formula & space group & case & method & remark & result & lab value \\
\hline
Ti2ZrMoC4 & P2/m & - & LAK & doubtful: it includes the strain energy of another functional's geometry & enthalpy of formation -0.68 eV per atom & - \\
zincblende zinc(II) selenide & - & +2.4% biaxial strain in the (001) plane & PBEsol & doubtful & average high-frequency dielectric constant 7.592; long-wavelength index of refraction (isotropic average) 2.755 & unstrained ZnSe (F-43m): electronic permittivity = 5.9, refractive index = 2.42 (mid-infrared) \\
L12 TiPd$_3$ & - & - & PBE & - & bulk modulus K 180 GPa & - \\
ordered Ba$_{0.5}$Sr$_{0.5}$HfO$_{3}$ & Fm$\bar{3}$m, No. 225 & - & MACE-MPA-0 (machine-learned potential) & without LO-TO splitting & ω$_{max}$(Γ) 794 cm⁻¹ & - \\
hexagonal FeVN$_2$Cl$_2$ & #187 & -1% uniaxial strain along [1-100] & rev-vdW-DF2 & - & mean lateral strain ε$_{lat}$ 0.288 % & - \\
Sn4S3Se5 & Cm & -3% biaxial strain in the (010) plane & rev-vdW-DF2 & - & computed energy band gap 0.23 eV & - \\
hexagonal CaMnN$_2$ & #194 & +1.5% biaxial strain in the (11-20) plane & PET-OMat-S (machine-learned potential) & - & energy relative to the unstrained structure 6.333 meV per atom; average in-plane normal stress (+ tensile, − compressive) 5.908 GPa & - \\
LaBN2 & P-1 & +3% biaxial strain in the (010) plane & r2SCAN+D3(BJ) & - & computed energy band gap 2.38 eV & - \\
trigonal InGaN$_2$ & #156 & at 8 GPa & HSEsol & - & computed energy band gap 1.45 eV & In0.5Ga0.5N (alloy, wurtzite, P63mc): band gap = 1.75 eV (film, 295 K, optical absorption) \\
trigonal Hg$_3$S$_2$Se & #156 & - & SevenNet-l3i5 (machine-learned potential) & - & bulk modulus K 47 GPa & - \\
ZrSSe & - & sheet & PBEsol+SOC & - & valence band maximum below the vacuum level 5.70 eV & - \\
hexagonal RbNiCl$_3$ (rubidium nickel trichloride) & #194 & -2.25% biaxial strain in the (0001) plane & PBE & - & volume 25.2 A^3/atom & unstrained RbNiCl3 (P63/mmc): volume = 24.74 Å³/atom (diffraction) \\
rhombohedral Cd$_6$HgTe$_7$ & #160 & - & Stillinger-Weber (force field) & - & lowest q = 0 optical phonon frequency ν$_{opt}$ (minus sign if imaginary) 20.46 cm⁻¹ & - \\
CsCuBr3 & C2221 & -0.5% biaxial strain in the (010) plane & r2SCAN & - & lattice parameter a 7.660 Å; lattice parameter b 12.87 Å; cell parameter along the c axis 12.65 Å; density 4.647 g/cm³; average nearest-neighbor distance 2.666 Å; minimum distance from Cu to its nearest neighbors 2.371 Å & CsCuBr3 (C2221): a = 7.666, b = 12.776, c = 12.653 Å (diffraction, on the paper's own axes) \\
monoclinic Ge$_3$Sn$_3$Si$_2$ & #8 & at 3 GPa & PET-OMat-S (machine-learned potential) & - & volume 27.4 A^3/atom & - \\
monoclinic BiSbTe$_3$ & #5 & - & r2SCAN & - & hole conductivity effective mass (directional harmonic mean) 0.444 m_0 & BiSbTe3 (R-3m): hole mass = 0.14 m_e (single crystal, cyclotron mass, field normal to sample surface, p-type metallic sample, Shubnikov-de Haas oscillations) \\
cubic MnZnCo$_4$S$_8$ & #216 & - & PBE & - & magnetization M 0.36 μB/atom & - \\
tetragonal SrCu$_2$O$_2$ & #141 & - & rigid-ion Morse (force field) & doubtful: it relaxed to a cell whose proportions differ from the given one's by over 8% & volume 13.7 A^3/atom & - \\
monoclinic ZrPt$_2$NiSi$_4$ & #6 & - & PBE & - & volume 15.7 A^3/atom & - \\
SnSSe & - & sheet & PBEsol & doubtful & valence band maximum below the vacuum level 5.88 eV & - \\
tetragonal HfO$_2$ (hafnium dioxide) & #137 & -1% biaxial strain in the (001) plane & SCAN & doubtful & hole conductivity effective mass (directional harmonic mean) 1.232 m_0 & - \\
trigonal SnSi$_5$C$_6$ & #156 & -1.5% uniaxial strain along [11-20] & PBE & - & hole conductivity effective mass (directional harmonic mean) 0.616 m_0 & - \\
rhombohedral Rh$_4$SnAs & #166 & - & r2SCAN+rVV10 & - & average DOS within approximately ±0.2 eV of the Fermi level 0.517 states/eV per atom & - \\
CaHgC2O6 & R-3 & - & SevenNet-0 (machine-learned potential) & without LO-TO splitting & ω$_{max}$(Γ) 1362 cm⁻¹ & - \\
TiSb & F-43m & - & PBEsol & - & average DOS within approximately ±0.2 eV of the Fermi level 1.436 states/eV per atom; mean Fermi velocity ⟨v$_F$⟩ 2.079 10⁵ m/s; E − E(P63/mmc) 822.9 meV per atom & - \\
rhombohedral InGaSe$_2$ & #160 & +2% biaxial strain in the (0001) plane & PET-OMat-S+D3(BJ) (machine-learned potential) & - & energy relative to the unstrained structure 5.765 meV per atom; average in-plane normal stress (+ tensile, − compressive) 1.670 GPa & - \\
IrRhCo2 & Cm & - & optB88-vdW & doubtful: it includes the strain energy of another functional's geometry & enthalpy of formation 0.07 eV per atom & - \\
monoclinic CaCoSi$_2$O$_6$ & #15 & no spin & PBEsol & - & volume 10.7 A^3/atom & CaCoSi2O6 (C2/c): volume = 11.09 Å³/atom (diffraction) \\
trigonal AlB$_3$N$_3$P & #156 & - & PBE+D3(BJ) & - & hole conductivity effective mass (directional harmonic mean) 0.475 m_0 & - \\
trigonal Pb$_2$SeTe & #156 & - & MACE-MPA-0 (machine-learned potential) & - & volume 41.4 A^3/atom & - \\
trigonal CuI (cuprous iodide) & #156 & +2% biaxial strain in the (0001) plane & PBE+D3(BJ) & - & electron band mass 0.21 m_0 & unstrained CuI (F-43m): electron mass = 0.3 m_e (quoted handbook value) \\
2H-lead diiodide & #164 & -3.6% biaxial strain in the (0001) plane, other dimensions held & PBEsol+D3(BJ) & - & hole conductivity effective mass (directional harmonic mean) 0.300 m_0; energy relative to the unstrained structure 14.74 meV per atom; average in-plane normal stress (+ tensile, − compressive) -1.862 GPa & - \\